Q: What does r²SCAN give for Sr3Y2Si3 (P63/mcm)?
A: The E_f is -0.5 eV/atom.

Q: What does r²SCAN give for K₂Ag (P6/mmm)?
A: The E_f is 0.2 eV/atom.

Q: What does r²SCAN give for LaMnNi₂ (Cmcm)?
A: The E_f is -0.2 eV/atom.

Q: What does r²SCAN give for Cu₂CdGeSe₂S₂ (C2)?
A: The E_f is -0.5 eV/atom.

Task: estimate the r²SCAN result for CoPb (P-3).
Answer: E_f 0.1 eV/atom

Task: estimate the r²SCAN result for Ba₂SrGe₂ (P4/mbm).
Answer: E_f -0.6 eV/atom

Q: What does r2SCAN+rVV10 give for CPN3 (P3)?
A: The E_f is 0.0 eV/atom.

Q: What does r²SCAN give for NiB (nickel monoboride) (Pmma)?
A: The E_f is 0.0 eV/atom.
In experiments on NiB (Cmcm), the formation enthalpy is -46 kJ/mol (quoted from thermochemical reference data).

Task: estimate the r²SCAN result for Cr2GaN (P63/mmc).
Answer: E_f -0.5 eV/atom

Task: estimate the r²SCAN result for Fe₂NiSn₃ (Cmmm).
Answer: E_f 0.0 eV/atom

Q: What does r²SCAN give for Cr₈B (Cmcm)?
A: The E_f is 0.0 eV/atom.

Q: What does r²SCAN give for SiAs₄O₁₂ (P2₁/c)?
A: The E_f is -1.4 eV/atom.

Task: estimate the r2SCAN+rVV10 result for Rb₂SrMn₄P₄ (I4/mmm).
Answer: E_f -0.8 eV/atom

Q: What does r²SCAN give for Be₆SiC₄ (P-4m2)?
A: The E_f is -0.3 eV/atom.

Task: estimate the r²SCAN result for Sr3NiPt5 (Imma).
Answer: E_f -0.8 eV/atom

Q: What does HSE06 give for Ba₂TiSi₂O₈ (P4bm)?
A: The E_f is -3.2 eV/atom.

Task: estimate the r2SCAN+rVV10 result for V2OS3 (C2/m).
Answer: E_f -1.4 eV/atom

Q: What does r²SCAN give for Ti₆NH (P-31c)?
A: The E_f is -0.6 eV/atom.

Task: estimate the r²SCAN result for MgVMo3N6 (P6322).
Answer: E_f -0.9 eV/atom

Task: estimate the r2SCAN+rVV10 result for IrAsS3 (Pnma).
Answer: E_f -0.4 eV/atom

Task: estimate the r²SCAN result for Na₄CdOF₄ (P4₂/m).
Answer: E_f -2.6 eV/atom

Q: What does r²SCAN give for Ba₂NiRuTe₆ (P-1)?
A: The E_f is -0.9 eV/atom.

Task: estimate the r²SCAN result for Ga₂RuO₆ (P321).
Answer: E_f -1.5 eV/atom

Q: What does r²SCAN give for Ba₇Mo₄Tc₄O₂₄ (P-43m)?
A: The E_f is -2.5 eV/atom.

Q: What does r²SCAN give for CuAgC (P2/m)?
A: The E_f is 0.1 eV/atom.

Task: estimate the r²SCAN result for ordered Cs₁.₅Na₀.₅RuO₄ (P-3m1).
Answer: E_f -1.5 eV/atom

Task: estimate the r2SCAN+rVV10 result for Bi2CdSe4 (R-3m).
Answer: E_f -0.5 eV/atom

Q: What does r²SCAN give for Mn4Fe5 (I4/mmm)?
A: The E_f is 0.0 eV/atom.

Q: What does r²SCAN give for CaMo₃P (I4/mmm)?
A: The E_f is -0.2 eV/atom.

Task: estimate the r²SCAN result for MoGa₂Si (C2/c).
Answer: E_f -0.2 eV/atom

Q: What does r2SCAN+U give for KCo(CO₃)₂ (R-3)?
A: The E_f is -1.6 eV/atom.

Task: estimate the r²SCAN result for C₂₁N (P-1).
Answer: E_f 0.0 eV/atom